DFT results

## ZrAl2CaO6 in R32
PBEsol results
atomic volume: 9.8 A^3/atom

## HfTi3N4 in P4/mmm, +1.5% biaxial strain in the (100) plane
PBE results
atomic volume: 10.4 A^3/atom

## InGaNSb in P3m1
PBEsol results
atomic volume: 21.4 A^3/atom

## CrAgSeTe in R3m, pressure: 4 GPa
PBEsol results
atomic volume: 21.9 A^3/atom

## TiHfPb2O6 in Pmm2
SevenNet-0 (machine-learned potential) results
atomic volume: 14.0 A^3/atom

## Al2GaInP4 in R3m
PBE+D3 results
atomic volume: 22.1 A^3/atom

## NbMoS4 in P-6m2
GFN1-xTB (tight binding) results
remark: doubtful: it relaxed to a cell whose proportions differ from the given one's by over 8%
atomic volume: 16.6 A^3/atom

## cubic perovskite NbSrO3
PBEsol results
atomic volume: 12.9 A^3/atom
lab value: NbSrO3 (Pnma): volume = 13.07 Å³/atom (diffraction)

## Ni6Ca2P5 in I4/mmm, uniaxial strain ∥ [001]: +3%
MACE-MPA-0 (machine-learned potential) results
atomic volume: 14.0 A^3/atom

## zinc silicate in I-42d
r²SCAN results
atomic volume: 11.3 A^3/atom
lab value: Zn2SiO4 (R-3): volume = 12.42 Å³/atom (diffraction)

## PtNa2O2 in Immm
PET-OMAD-S (machine-learned potential) results
atomic volume: 13.6 A^3/atom
lab value: volume = 13.71 Å³/atom (diffraction)

## NiLiO6I in P312
PBE results
atomic volume: 11.5 A^3/atom

## kesterite CZTS, uniaxial strain ∥ [100]: +3%
revPBE+D3(BJ) results
atomic volume: 19.8 A^3/atom
lab value: unstrained Cu2ZnSnS4 (I-4): volume = 20.02 Å³/atom (293 K, diffraction)

## VTa3S10 in P4mm, pressure: 4 GPa
SevenNet-0 (machine-learned potential) results
atomic volume: 30.9 A^3/atom

## rock salt hafnium nitride in Fm-3m
revTPSS results
atomic volume: 11.5 A^3/atom
lab value: volume = 11.53 Å³/atom (diffraction)

## WMoS4 in P-3m1
PBE+D3(BJ) results
atomic volume: 17.4 A^3/atom

## NbTaB2 in R-3m
PBEsol results
atomic volume: 12.0 A^3/atom

## NbMo3S8 in P-6m2, -1.5% uniaxial strain along [0001]
PBE+D3(BJ) results
atomic volume: 17.3 A^3/atom

## xenotime-type lutetium phosphate, pressure: 5 GPa
PBE+D3 results
atomic volume: 11.3 A^3/atom
lab value: LuPO4 (I41/amd) at ambient pressure: volume = 11.44 Å³/atom (298 K, diffraction)

## Ni3PtSi4 in Pm, +1.5% (001) biaxial strain
PBEsol results
atomic volume: 12.9 A^3/atom

## CaLa2FeO6 in R-3
PBEsol results
atomic volume: 12.6 A^3/atom

## HfMoN2 in P-6m2, -2% biaxial strain in the (0001) plane
PBEsol results
atomic volume: 10.4 A^3/atom

## FePt in R-3m
SevenNet-l3i5 (machine-learned potential) results
atomic volume: 14.3 A^3/atom
lab value: FePt (P4/mmm): volume = 13.70 Å³/atom (diffraction)

## Mn4VSi2 in P42nm
PBE results
atomic volume: 12.0 A^3/atom

## ScAgKCsCl6 in F-43m
PET-OMAD-S (machine-learned potential) results
atomic volume: 27.0 A^3/atom

## Sb2Se3 in P21/m
r²SCAN results
atomic volume: 29.8 A^3/atom
lab value: Sb2Se3 (Pnma): volume = 27.09 Å³/atom (diffraction)

## NbTaSi2 in Immm
PET-OMat-S (machine-learned potential) results
atomic volume: 15.9 A^3/atom

## ReMoW2S8 in P-6m2, pressure: 1.5 GPa
r²SCAN+D3(BJ) results
atomic volume: 17.4 A^3/atom

## HgCdSSe in P3m1
PBE results
atomic volume: 28.4 A^3/atom

## SnTiTe4 in Imma
LDA results
atomic volume: 29.2 A^3/atom

## Al4PBi2Sb in Pmm2
rev-vdW-DF2 results
atomic volume: 29.1 A^3/atom

## gamma′-Co3Ta
PBE results
atomic volume: 12.0 A^3/atom
lab value: volume = 12.36 Å³/atom (diffraction)